DFT results

hybrid DFT (HSE06) gives a Ru substitutional on Hf in HfGeO4 in I41/a (12.5% Ru doping) an a-axis length of 4.841 angstrom, a length of lattice vector c of 10.52 angstrom, a mean dopant-site bond length (CN = 8) of 2.196 angstrom and a relative change in volume per atom of -0.380 %.
DFT (PBEsol) predicts that a Fe substitutional on Pt (site 1 of 3) in ZnPt5Co4 in P4/mmm (10% Fe doping) has an a-axis length of 2.678 angstrom, a length of lattice vector c of 18.09 angstrom, a mean dopant-site bond length (CN = 12) of 2.598 angstrom and a relative change in volume per atom of -1.429 %.
r2SCAN+D3(BJ) gives a Bi substitutional on Se (site 2 of 2) in InSbSe in Cm (1 out of 12) an a-axis length of 16.22 angstrom, a b-axis length of 4.102 angstrom, a length of lattice vector c of 6.873 angstrom, a mean dopant-site bond length (CN = 3) of 2.901 angstrom and a relative change in volume per atom of 1.265 %.
DFT (PBEsol) gives a (001) slab of Zn2Cu2Au2Pd (film thickness ~12 Å, plane indexed on the ordered lattice) an a-axis length of 3.700 angstrom, a b-axis length of 8.520 angstrom, an avg. NN distance rNN of 2.625 angstrom and a z_max − z_min of the atomic positions of 11.35 angstrom.
r2SCAN+rVV10 gives HfS3 in P21/m an a-axis length of 5.102 angstrom, a b-axis length of 3.596 angstrom, a length of lattice vector c of 8.987 angstrom and an interaxial angle β in the conventional cell of 97.43 deg. Experimentally, it has a = 5.114, b = 3.608, c = 8.974 Å (monoclinic ZrSe3-type, powder XRD, on the paper's own axes).
DFT (r2SCAN) gives a Bi substitutional on Si in MnZr6Si2 in P-62m (16.7% Bi doping) an a-axis length of 7.539 angstrom, a length of lattice vector c of 3.625 angstrom, a mean dopant-site bond length (CN = 9) of 3.016 angstrom and a relative change in volume per atom of 2.727 %.
hybrid DFT (HSE06) predicts that a S substitutional on O in SnCaO3 in R-3 (1 out of 24) has an a-axis length of 5.531 angstrom, a length of lattice vector c of 15.52 angstrom, a mean dopant-site bond length (CN = 4) of 2.509 angstrom and a relative change in volume per atom of 2.832 %.
DFT (r2SCAN) gives BiLa2O5 in C2 an a-axis length of 5.684 angstrom, a b-axis length of 17.01 angstrom and a length of lattice vector c of 5.613 angstrom.